First-principles data

We ran DFT-PBEsol on Co2 Ga1 Zn1 in No. 139 and found that its mean atomic volume is 11.8 Å3/atom.

When C₁₂H₂₄MnN₆O₂S₄ in No. 14 is calculated with r2SCAN+D3(BJ), the unit-cell parameter a is 10.92 Å, the unit-cell parameter b is 7.220 Å, the length of lattice vector c is 13.79 Å, the density ρ is 1.532 g cm⁻³, the ⟨dNN⟩ is 1.171 Å and the conventional unit cell angle β is 111.2 deg. Experimentally, C12H24MnN6O2S4 (P21/c) has a = 11.245, b = 7.413, c = 13.846 Å (single crystal, 301 K, single-crystal X-ray diffraction, on the paper's own axes).

When Ba3 Ga2 Ge2 in No. 71 (fixed Ba₃Al₂Ge₂ cell) is calculated with DFT-HSE06, the Debye temperature (elastic) is 222.5 K.

When MoPd3Ni in C2/c is calculated with DFT-PBEsol, the electronic density of states near the Fermi level (within about 0.2 eV) is 0.903 states/eV per atom.